With PBEsol0, we obtain for TaPb2ScO6 (space group Amm2) a calculated direct gap E_g,dir of 4.512 eV.

Calculations on BaTiO3 (space group Amm2) (+3% uniaxial strain along [010]) with DFT-LDA yield a calculated direct gap E_g,dir of 3.097 eV. In experiments on unstrained BaTiO3 (tetragonal, P4mm), the smallest direct gap is 3.05 eV (single crystal, 298 K, from k^2 extrapolation, optical absorption edge).

With RPBE, we obtain for Cd2STe (space group Cm) a calculated direct gap E_g,dir of 0.579 eV.

With r2SCAN+rVV10, we obtain for Ga2In2SSe3 (space group P3m1) a calculated direct gap E_g,dir of 0.828 eV.

Calculations on BaSnO3 (space group Imma) with HSE06@PBE yield a calculated direct gap E_g,dir of 2.545 eV. Experiment gives BaSnO3 (cubic perovskite, Pm-3m) a smallest direct gap of 3.1 eV (single crystal, optical transmission).

Calculations on LiNaS2 (space group P3m1) (ε_biax = +1% in the (0001) plane) with DFT (PBEsol) yield a calculated direct gap E_g,dir of 1.216 eV.

With DFT (PBE), we obtain for a two-dimensional structure of Sc2SnSe4 a calculated direct gap E_g,dir of 0.822 eV.

Calculations on Na3Y3Se5S (space group Cm) (at 4 GPa) with PBE0@PBE yield a calculated direct gap E_g,dir of 3.952 eV.

Calculations on Bi3AsSeTe5 (space group Cm) with HSE06@PBE yield a calculated direct gap E_g,dir of 0.905 eV.

With HSE06 hybrid DFT, we obtain for LiNbO3 (space group R3m) a calculated direct gap E_g,dir of 5.188 eV. When LiNbO3 (R3c) is measured, the smallest direct gap is 4.0 eV (single crystal, 298 K, direct transition).

With HSE06@PBE, we obtain for SnGe2SiO8 (space group Pmmm) (uniaxial strain ∥ [010]: +2%, transverse dimensions constant) a calculated direct gap E_g,dir of 2.742 eV.

Calculations on BiVO4 (space group P4/nbm) with DFT (PBE) yield a calculated direct gap E_g,dir of 1.332 eV.